First-principles data

K2Sr2AsP (P-4m2, tetragonal) by PET-OMat-S (machine-learned potential) → volume 35.5 Å³/atom
ZrTiTe4 (C2/m, monoclinic), pressure: 3 GPa by rVV10 → calculated band gap 0.00 eV
SrCaMg4P2As2 (Cm, monoclinic) by DFT-PBEsol (remark: doubtful) → electron effective mass 0.37 m_e
BaLaTi2O6 (P4/mmm) by optPBE-vdW → volume 12.8 Å³/atom
MoSi2-type Ti2Pd (I4/mmm, tetragonal), (110) plane strained biaxially by +0.75% by DFT-r2SCAN → volume 16.1 Å³/atom [experiment: unstrained Ti2Pd (I4/mmm): volume 16.00 Å³/atom (diffraction)]
zinc-blende AlP (F-43m, cubic), (110) plane strained biaxially by -1% by DFT-r2SCAN → energy relative to the unstrained cell 2.466 meV/atom, mean in-plane stress, positive in tension -1.932 GPa
LaCo2Ga2B (P4/mmm, tetragonal) by DFT (LDA) → magnetic moment 0.22 μB/atom
Sc2Co3Ga (R-3m, rhombohedral), -1% [1-100] uniaxial strain by DFT-HSE06 → volume 13.8 Å³/atom
KSrP (F-43m, cubic) by SevenNet-l3i5 (machine-learned potential) → formation energy -0.65 eV/atom
TaWNb4 (Cmmm, orthorhombic) by vdW-DF2 → density of states within about 0.2 eV of the Fermi level 1.178 states/eV per atom
Lu2Zn2AsSbO2 (P4mm, tetragonal) by PET-MAD-S 1.6 (machine-learned potential) → volume 17.6 Å³/atom
D019 Fe3Sn (P63/mmc), +1.8% shear strain between [11-20] and [0001] by SevenNet-0 (machine-learned potential) → energy relative to the unstrained cell 0.469 meV/atom, shear stress 0.597 GPa
SnGe3C2 (Cm, monoclinic) by DFT (LDA) → lowest optical phonon at the zone centre (negative if imaginary) 78.63 cm⁻¹
La2TiTe (R-3m) by PET-OMat-S (machine-learned potential) (remark: not the ground state) → bulk modulus 41 GPa
Ga2H2IBr3 (P3m1, trigonal) by r2SCAN+D3(BJ) → density of states within about 0.2 eV of the Fermi level 0.300 states/eV per atom
MgHgTe2 (Pmn21, orthorhombic), at the lattice parameters of MgCdTe2 by DFT-r2SCAN → mean distance to the nearest neighbour 2.808 Å, mean distance from the Hg site to its 4 nearest neighbours 2.844 Å
Ca3ZnO4 (Cmmm), -2.4% uniaxial strain along [001] by DFT-PBEsol → volume 12.5 Å³/atom
SnNbS3Se (P3m1, trigonal) by rVV10 → density of states within about 0.2 eV of the Fermi level 0.460 states/eV per atom, shear modulus (Hill average) 23.20 GPa, Young's modulus (Hill average) 58.50 GPa, elastic constant C11 125.6 GPa, elastic constant C12 32.12 GPa, elastic constant C13 14.93 GPa
MoPd4 (I4/m, tetragonal), (001) plane strained biaxially by +3% by r2SCAN-L → volume 15.4 Å³/atom
Mg3CdZn2S6 (P3m1, trigonal) by DFT-PBEsol (remark: without LO-TO splitting) → highest zone-center phonon 398 cm-1
InAg2Bi (Pmmn, orthorhombic) by DFT-r2SCAN → volume 23.8 Å³/atom
Rb2NaAsCl6 (Fm-3m) by DFT-r2SCAN → median energy of the optical transitions 8.219 eV
Cs2RbTlCl4 (I4/mmm), -2% uniaxial strain along [001] by DFT-HSE06 → mean transverse strain 0.314 %
KCuO (I4/mmm, tetragonal) by SOGGA → lowest optical phonon at the zone centre (negative if imaginary) 59.59 cm⁻¹
SrHfO3 (Cmcm, orthorhombic), (001) plane strained biaxially by +3%, remaining dimensions unchanged by DFT-PBEsol (remark: without LO-TO splitting) → highest zone-center phonon 703 cm-1
Be4IrGa (F-43m, cubic) by SevenNet-0+D3(BJ) (machine-learned potential) (remark: without LO-TO splitting) → highest zone-center phonon 803 cm-1
WMo2Ni (I4/mmm, tetragonal) by DFT-HSE06 → lowest optical phonon at the zone centre (negative if imaginary) 153.1 cm⁻¹
ilmenite CdSnO3 (R-3, rhombohedral) by DFT-r2SCAN (remark: without LO-TO splitting) → highest zone-center phonon 623 cm-1
TiCo3Zn2 (P4/mmm, tetragonal) by PET-OMat-S (machine-learned potential) → shear modulus (Hill average) 70.52 GPa, Young's modulus (Hill average) 184.1 GPa, elastic constant C11 210.7 GPa, elastic constant C12 144.4 GPa, elastic constant C13 120.7 GPa, elastic constant C33 227.6 GPa
HfVTi2N4 (Pmm2, orthorhombic) by DFT-PBEsol → density of states within about 0.2 eV of the Fermi level 0.534 states/eV per atom, shear modulus (Hill average) 151.6 GPa, Young's modulus (Hill average) 388.3 GPa, Poisson's ratio (Hill average) 0.281, longitudinal speed of sound in a polycrystal 7.784 km/s, transverse speed of sound in a polycrystal 4.295 km/s
BeAg2SiTe4 (I-42m) by PET-OMAD-S (machine-learned potential) (remark: without LO-TO splitting) → highest zone-center phonon 450 cm-1
SrSnC (P4/nmm, tetragonal), at the lattice parameters of SrSnN by DFT-r2SCAN → density of states within about 0.2 eV of the Fermi level 0.326 states/eV per atom, Drude plasma energy (mean over directions) 2.537 eV, Drude plasma energy (in the basal plane) 2.619 eV, Drude plasma energy (along c) 2.363 eV, resistivity times mean free path, ρλ (mean over directions) 31.80 10⁻¹⁶ Ω m², resistivity times mean free path, ρλ (in the basal plane) 31.53 10⁻¹⁶ Ω m²